crystal	space group	system	expt.	method	remark	result
InGa5P3As3	P3m1	-	-	WC	-	directional harmonic mean hole mass ⟨1/m_h*⟩⁻¹ 0.077 m0
cesium calcium hydride	Pm-3m	(111) in-plane biaxial strain of +2%	-	r²SCAN+D4	-	CBM effective mass 0.48 m0
tungsten diselenide	-	2D sheet	-	CHGNet 0.3.0 (machine-learned potential)	-	average in-plane Young's modulus of the sheet 71.08 N/m
SiSnGe2O8	Cmmm	-	-	DFT (PBEsol)	-	formation energy from the elements -1.99 eV atom⁻¹
aluminum gallium nitride (Al3GaN4)	Pm-3m	at 16 GPa	Al0.75Ga0.25N (alloy, wurtzite, P63mc): band gap 5.25 eV (film, 300 K, deep-UV photoluminescence)	revPBE	-	calculated minimum vertical band gap 2.333 eV
Cu2In	P63/mmc	on the lattice of Au2In	-	DFT (PBE)	-	average nearest-neighbor distance 2.834 Å; average distance from the Cu site to the atoms in its nearest-neighbour shell 3.070 Å
TaVRu2 intermetallic	P4/mmm	(001) in-plane biaxial strain of -2.25%	-	DFT (PBEsol)	-	average DOS within approximately ±0.2 eV of the Fermi level 0.835 states/eV per atom; mean Fermi speed 4.097 10⁵ m/s; energy difference ΔE with respect to the unstrained lattice 15.43 meV atom⁻¹; mean in-plane stress σ_∥ (positive = tensile) -8.150 GPa
TaInPCl	-	2D sheet	-	DFT (PBE)	-	min. optical phonon freq. at Γ (imag. as negative) 21.28 1/cm
lithium tantalum niobium oxide (Li2TaNbO6)	R-3	-	-	DFT (PBE)	-	CBM effective mass 0.60 m0
lanthanum thorium ruthenium boride (LaThRu6B4)	P6/mmm	(10-10) in-plane biaxial strain of -3%	-	r2SCAN meta-GGA	-	average DOS within approximately ±0.4 eV of the Fermi level 0.651 states/eV per atom; energy difference ΔE with respect to the unstrained lattice 31.91 meV atom⁻¹; mean in-plane stress σ_∥ (positive = tensile) -13.16 GPa
CoFePdNi5	P4/mmm	-	-	DFT (PBE)	-	volume per atom 11.7 Å3/atom
cubic perovskite BTO	-	-	band gap 3.41 eV (thermal gap from high-temperature equilibrium conductivity (above 600 C), conductivity minimum vs PO2)	GW (G0W0@PBE)	-	calculated minimum vertical band gap 3.160 eV
alpha-silicon nitride	-	-1.5% (10-10) biaxial strain, out-of-plane dimension fixed	unstrained Si3N4 (phase not stated): electronic permittivity 4	DFT (PBEsol)	-	min. optical phonon freq. at Γ (imag. as negative) 185.0 1/cm; average high-frequency dielectric constant 4.298
lanthanum silver copper arsenide (La2AgCuAs4)	P-4m2	-	-	DFT (PBE)	-	volume per atom 22.0 Å3/atom
niobium ditelluride	-	2D sheet	-	DFT-LDA	-	min. optical phonon freq. at Γ (imag. as negative) 107.1 1/cm
MnFePdNi5 intermetallic	Amm2	-1.2% axial strain in the [010] direction	-	DFT (PBE)	-	cell length a 3.629 Å; b-axis length 7.155 Å; lattice constant c 7.309 Å; density 8.937 g/cc; average nearest-neighbor distance 2.496 Å; shortest Fe–neighbor distance in the first coordination shell 2.462 Å
copper(I) chloride	-	2D sheet	-	DFT (PBE)	-	ionization potential (IP) 5.42 eV
platinum silicide (Pt2Si3)	P-3m1	-	-	SevenNet-l3i5 (machine-learned potential)	-	elastic stiffness constant C11 161.8 GPa; elastic stiffness constant C12 211.3 GPa; elastic stiffness constant C13 116.7 GPa; elastic stiffness constant C33 150.6 GPa; elastic stiffness constant C44 -9.91 GPa
bismuth ruthenium iron oxide (Bi2RuFeO6)	R3	+1.2% axial strain in the [0001] direction	-	DFT (PBEsol)	-	volume per atom 12.2 Å3/atom
MgZnO2	R-3m	+1% biaxial strain in the (0001) plane	-	DFT (PBE)	-	energy difference ΔE with respect to the unstrained lattice 1.881 meV atom⁻¹; mean in-plane stress σ_∥ (positive = tensile) 3.283 GPa
CGeSi10	Cm	-	-	PET-OMat-S (machine-learned potential)	without LO-TO splitting	highest optical phonon frequency at Γ 623 1/cm
Co2PdNi2 intermetallic	R-3m	(0001) in-plane biaxial strain of +1%	-	DFT (PBEsol)	-	ε_zz (z normal to the (0001) plane) -0.640 %
CaTaTe3	P63/mmc	-	-	PET-OMat-S (machine-learned potential)	-	formation energy from the elements -0.54 eV atom⁻¹
1T-TiSe2	P-3m1	at 3 GPa	TiSe2 (P-3m1) at ambient pressure: a = 3.54 Å; TiSe2 (hexagonal, P-3m1) at ambient pressure: density 5.26 g/cm³	r²SCAN+D3(BJ)	-	cell length a 3.490 Å; lattice constant c 5.783 Å; density 5.601 g/cc; average nearest-neighbor distance 2.527 Å; shortest Ti–neighbor distance in the first coordination shell 2.527 Å; distance from titanium to the furthest atom in its first coordination sphere 2.527 Å
PdCoSi2	P4/mmm	-	-	DFT (PBEsol)	-	average DOS within approximately ±0.2 eV of the Fermi level 0.705 states/eV per atom; mean Fermi speed 4.105 10⁵ m/s
vanadium tungsten sulfide (VW3S8)	Imm2	-	-	GFN1-xTB (tight binding)	-	volume per atom 16.5 Å3/atom
Ba2TiSi2O8	P4bm	(100) in-plane biaxial strain of -2.25%	unstrained Ba2TiSi2O8 (P4bm): volume 14.55 Å³/atom (diffraction)	rigid-ion Morse (force field)	-	volume per atom 14.3 Å3/atom
Cs2AgInCl6 double perovskite	Fm-3m	at 1.5 GPa	Cs2AgInCl6 (Fm-3m) at ambient pressure: highest zone-centre phonon 298 cm⁻¹ (powder, Raman spectroscopy)	DFT (PBE)	without LO-TO splitting	highest optical phonon frequency at Γ 276 1/cm
vanadium monoselenide	Cmcm	(001) in-plane biaxial strain of +2%	-	DFT (PBEsol)	-	magnetic moment 0.00 μB per atom
FeCoNi2B4	Pm	-	-	SevenNet-l3i5 (machine-learned potential)	-	G_VRH 84.51 GPa; E_VRH 229.0 GPa
Mo	Im-3m	-	C44 109 GPa (bcc, single crystal, 300 K), Poisson's ratio 0.3, longitudinal speed of sound 6370 m/s (bcc, 298 K), transverse speed of sound 3350 m/s, or 3.35 km/s (bcc), Debye temperature 375 K (calorimetric, fit at T near theta/2)	DFT (PBEsol)	-	elastic stiffness constant C44 106.0 GPa; Poisson's ratio (Voigt–Reuss–Hill average) 0.307; v_L (polycrystal) 6.569 km/s; polycrystalline transverse sound velocity 3.468 km/s; θ_D from elastic constants 464.5 K
Fe4Ni intermetallic	Fmmm	(001) in-plane biaxial strain of -1%	-	EAM (force field)	-	volume per atom 11.3 Å3/atom